With DFT-PBEsol, we obtain for cubic AgMgRhH<sub>6</sub> [No. 216] a ΔE<sub>f</sub> of -0.18 eV per atom.
With PET-OMAD-S (machine-learned potential), we obtain for hexagonal WNbGe<sub>2</sub> [No. 187] an elastic stiffness constant C<sub>44</sub> of 161.1 GPa and a Poisson's ratio (Voigt–Reuss–Hill average) of 0.318.
With BEEF-vdW, we obtain for CuSn2Sb [R3m] (on the lattice of AuSn2Sb) a calculated energy gap of 0.00 eV.
With DFT-r2SCAN, we obtain for GaBNP [P3m1] (-1.5% biaxial strain in the (10-10) plane) a lattice parameter c of 5.280 Å, a density ρ of 4.525 g/cm3, an average nearest-neighbor distance of 1.765 Å, a d<sub>min</sub>(P–first shell) of 1.963 Å, a longest P–neighbour distance in the first coordination sphere of 1.980 Å and a perpendicular strain ε<sub>⊥</sub> along the (10-10) normal of 0.561 %.
Calculations on orthorhombic ordered Sn<sub>0.1</sub>Ge<sub>0.3</sub>Si<sub>0.6</sub> [No. 44] with DFT-HSE06 yield an electron effective mass m* of 0.27 mₑ.
With DFT-PBEsol, we obtain for GaPO4 [I-4] (+0.5% uniaxial strain along [110]) a V/N of 15.0 Å³/atom. Measurements on unstrained GaPO4 (P3121) find a volume of 12.74 Å³/atom (293 K, diffraction).
Calculations on rhombohedral CuTlO<sub>2</sub> [No. 166] with rev-vdW-DF2 yield an electronic density of states near the Fermi level (within about 0.2 eV) of 0.728 states/eV per atom and a Fermi-surface average of v<sub>F</sub> of 1.466 10⁵ m/s.
With DFT-r2SCAN, we obtain for MgLi2SnTe4 [I-4] a lowest zone-center optical phonon frequency (negative if imaginary) of 45.66 cm^-1.
With DFT-PBEsol, we obtain for tetragonal Hf<sub>2</sub>CuNi<sub>3</sub>Al<sub>2</sub> [No. 115] a calculated energy gap of 0.00 eV.
Calculations on rhombohedral Bi<sub>2</sub>PS [No. 166] with DFT-r2SCAN (remark: without LO-TO splitting) yield a highest-frequency Γ mode without LO–TO splitting of 217 cm^-1.
Calculations on rhombohedral ordered Cd<sub>0.6</sub>Hg<sub>0.4</sub>Se [No. 160] ((10-10) plane strained biaxially by +1%) with DFT-r2SCAN yield a V/N of 29.4 Å³/atom.
With HSE12s, we obtain for rhombohedral Ta<sub>2</sub>CSe<sub>2</sub> [No. 166] a calculated energy gap of 0.00 eV.
Calculations on MgZn2SSeTe [P1] with DFT-r2SCAN yield a mean nearest-neighbour (NN) distance of magnesium for a coordination number of 4 of 2.606 Å.
With PBEsol+DMFT, we obtain for tetragonal Ni<sub>2</sub>B (dinickel boride) [No. 140] a maximum long-time d-shell magnetic moment in the paramagnetic phase of 0.079 μ_B, a largest instantaneous d-shell magnetic moment of 1.040 μ_B and a QP mass enhancement of 1.362.
Calculations on BaPtZn [P63/mmc] (-1% uniaxial strain along [11-20]) with DFT-r2SCAN yield a mean transverse normal strain of 0.412 %.
Calculations on zincblende gallium arsenide with DFT (LDA) yield a V/N of 22.5 Å³/atom. Measurements on GaAs (F-43m) find a volume of 22.59 Å³/atom (diffraction).
Calculations on tetragonal NaHgSbS<sub>4</sub> [No. 82] with DFT-PBEsol yield a θ<sub>D</sub> from elastic constants of 106.1 K.
With SCAN, we obtain for tetragonal MgTl<sub>2</sub>SiSe<sub>4</sub> [No. 121] ((001) plane strained biaxially by +2%) a V/N of 27.6 Å³/atom.
Calculations on orthorhombic ordered In<sub>0.75</sub>Al<sub>0.25</sub>Sb<sub>0.25</sub>As<sub>0.75</sub> [No. 25] (same cell size and shape as In<sub>3</sub>AlSbP<sub>3</sub>) with TASK yield a calculated energy gap of 1.36 eV.
Calculations on Zr3AuN (zirconium gold nitride) [Pm-3m] with MACE-MPA-0 (machine-learned potential) yield a longitudinal acoustic velocity (polycrystalline average) of 4.895 km s⁻¹, a speed of sound (shear waves, polycrystal) of 2.522 km s⁻¹ and a θ<sub>D</sub> from elastic constants of 323.1 K.
With rSCAN, we obtain for orthorhombic MgVO<sub>3</sub> [No. 63] (-3% axial strain along [001] at fixed cross-section) a magnetic moment of 0.20 μ_B/atom.
With HISS, we obtain for hexagonal MgAg<sub>6</sub>Al [No. 187] a calculated energy gap of 0.00 eV.
Calculations on hexagonal Hf<sub>2</sub>InN [No. 194] ((11-20) plane strained biaxially by +2%) with PET-MAD-S 1.6 (machine-learned potential) yield a strain-induced change in total energy of 10.15 meV per atom and a mean in-plane normal stress in the tension-positive convention of 4.663 GPa.
With DFT-HSE06, we obtain for tetragonal LaRhAl<sub>4</sub>Si<sub>2</sub> [No. 123] (same cell size and shape as SrRhAl<sub>4</sub>Si<sub>2</sub>) an electronic density of states near the Fermi level (within about 0.2 eV) of 0.221 states/eV per atom.